{"compound": "EuGe2-type BaSi2", "system": "+2.4% strain along [0001], no Poisson relaxation", "method": "HSE06", "remark": "doubtful", "strain energy Es [meV/atom]": 3.797}
{"compound": "BaSiP2O8", "space_group": "C2/m", "method": "r²SCAN", "ΔEf [eV atom⁻¹]": -2.8}
{"compound": "Hg2MgSeTe2", "space_group": "Cm", "method": "r²SCAN", "hole effective mass mh* harmonically averaged over directions [m₀]": 0.132}
{"compound": "Sc3GaAlN5", "space_group": "R3m", "system": "+1.5% uniaxial strain along [0001]", "method": "HSE06", "calculated Eg (direct) [eV]": 3.623}
{"compound": "Cd2Be3S3Se2", "space_group": "Imm2", "method": "PET-OMAD-S (machine-learned potential)", "average volume per atom [Å³/atom]": 19}
{"compound": "CsRbK2S2", "space_group": "P4mm", "method": "PET-MAD-S 1.6 (machine-learned potential)", "softest optical mode frequency at q = 0 (negative if unstable) [cm^-1]": 42.01}
{"compound": "TaW2Mo5", "space_group": "I4/mmm", "method": "r²SCAN", "density of states within about 0.2 eV of the Fermi energy [states/eV per atom]": 0.452}
{"compound": "InSb", "space_group": "Cmcm", "method": "r²SCAN", "average volume per atom [Å³/atom]": 29, "expt.": "InSb (F-43m): volume = 33.85 Å³/atom (diffraction)"}
{"compound": "Ta2VRh", "space_group": "P4/mmm", "method": "LDA", "softest optical mode frequency at q = 0 (negative if unstable) [cm^-1]": 104.7}
{"compound": "ZrCuAl", "space_group": "Imma", "method": "PBEsol", "total magnetic moment per atom [μ_B/atom]": 0.2}
{"compound": "quaternary Heusler MnCoNiSn", "space_group": "F-43m", "method": "PET-OMat-S (machine-learned potential)", "average volume per atom [Å³/atom]": 14}
{"compound": "Y3Rh2Ag", "space_group": "P4/mmm", "system": "+1.5% (001) biaxial strain, out-of-plane dimension fixed", "method": "r²SCAN", "remark": "doubtful", "density of states within about 0.2 eV of the Fermi energy [states/eV per atom]": 0.719, "strain energy Es [meV/atom]": 6.331}
{"compound": "RbLi2VO4", "space_group": "I-42m", "system": "using the KLi2VO4 cell parameters", "method": "HSE06+BSE", "exciton binding energy (lowest direct state) [eV]": 2.421, "lowest bright exciton energy [eV]": 3.643, "n_BSE(589 nm)": 1.876}
{"compound": "GaAl2B2N5", "space_group": "R3m", "system": "-1.5% biaxial strain in the (0001) plane", "method": "PBEsol", "strain energy Es [meV/atom]": 6.942, "half-trace of the in-plane stress tensor (compression negative) [GPa]": -8.403}
{"compound": "Fe2Ni4MgHgN2", "space_group": "I4/mmm", "method": "vdW-DF-C09", "total magnetic moment per atom [μ_B/atom]": 0.4}
{"compound": "Na2YAgI5Br", "space_group": "P1", "method": "revM06", "calculated energy gap [eV]": 5.8}
{"compound": "CaSeO4", "space_group": "I-4", "method": "MACE-MPA-0 (machine-learned potential)", "remark": "doubtful: it relaxed to a cell whose proportions differ from the given one's by over 8%", "ΔEf [eV atom⁻¹]": -1.7, "expt.": "CaSeO4 (phase not stated): formation enthalpy = -265.25 kcal/mol (298 K)"}
{"compound": "ordered Ga0.25Al0.75N", "space_group": "Amm2", "system": "under uniaxial strain of +1% in the [100] direction", "method": "PET-MAD-S 1.6+D3(BJ) (machine-learned potential)", "strain energy Es [meV/atom]": 1.064, "axial stress under uniaxial loading (tensile positive) [GPa]": 3.200}
{"compound": "BaSrPtGa", "space_group": "R3m", "system": "under an applied pressure of 2 GPa", "method": "HSE03", "average volume per atom [Å³/atom]": 34}
{"compound": "KNa2Ag3SbP", "space_group": "R3m", "method": "PBEsol", "C33 [GPa]": 49.82, "C44 [GPa]": 17.62, "Poisson's ratio (Voigt–Reuss–Hill average)": 0.277, "longitudinal acoustic velocity (polycrystalline average) [km/s]": 3.331, "S-wave velocity of the polycrystalline material [km/s]": 1.851, "Debye characteristic temperature from elastic data [K]": 211.5}
{"compound": "NaYAs2O7", "space_group": "C2", "method": "SevenNet-l3i5 (machine-learned potential)", "ΔEf [eV atom⁻¹]": -2.0}
{"compound": "Sc2Ni2Ga", "space_group": "Immm", "system": "using the Sc2Ni2Si cell parameters", "method": "r²SCAN", "softest optical mode frequency at q = 0 (negative if unstable) [cm^-1]": 110.3}
{"compound": "SrZnO2", "space_group": "Cmcm", "method": "DD-RSH-CAM", "calculated Eg (direct) [eV]": 5.092, "expt.": "SrZnO2 (Pnma): band gap = 3.95 eV (nanostructure, optical absorption edge)"}
{"compound": "ordered Sn0.125Ge0.625Si0.25", "space_group": "I-4", "method": "r²SCAN", "average volume per atom [Å³/atom]": 23}
{"compound": "Sr2CaIn3Bi6", "space_group": "C2/m", "system": "applied [001]–[010] shear of +4.5%", "method": "PET-OMat-S (machine-learned potential)", "remark": "without LO-TO splitting", "highest-frequency Γ mode without LO–TO splitting [cm^-1]": 153}
{"compound": "Cs2TlInCl4", "space_group": "P2/m", "method": "LDA", "Debye characteristic temperature from elastic data [K]": 140.0}
{"compound": "MoCo5", "space_group": "Cmmm", "method": "MACE-MPA-0 (machine-learned potential)", "incompressibility [GPa]": 206}
{"compound": "Mg5CdS2Se4", "space_group": "P1", "method": "r²SCAN", "ΔEf [eV atom⁻¹]": -1.4}
{"compound": "In4PSb3", "space_group": "R3m", "system": "-4.5% biaxial strain in the (0001) plane", "method": "LDA", "density of states within about 0.2 eV of the Fermi energy [states/eV per atom]": 0.066, "strain energy Es [meV/atom]": 43.70, "half-trace of the in-plane stress tensor (compression negative) [GPa]": -5.153}
{"compound": "KSe", "space_group": "P-6m2", "method": "WC", "calculated Eg (direct) [eV]": 1.048}
{"compound": "Cu2HgSnSe2Te2", "space_group": "Fmm2", "system": "+0.5% uniaxial strain along [010]", "method": "r²SCAN", "a-axis length [angstrom]": 8.623, "b [angstrom]": 8.601, "unit-cell parameter c [angstrom]": 11.86, "calculated density [g cm⁻³]": 6.489, "average distance from each atom to its closest neighbor [angstrom]": 2.534, "minimum first-shell distance around Cu [angstrom]": 2.449}
{"compound": "gahnite (ZnAl2O4)", "method": "r²SCAN", "softest optical mode frequency at q = 0 (negative if unstable) [cm^-1]": 193.4, "average high-frequency dielectric constant": 3.223, "n_avg (long-wavelength limit, mean over directions)": 1.795, "ne − no": 0.000, "expt.": "refractive index = 1.79 (spinel, at 589 nm, mineral gahnite)"}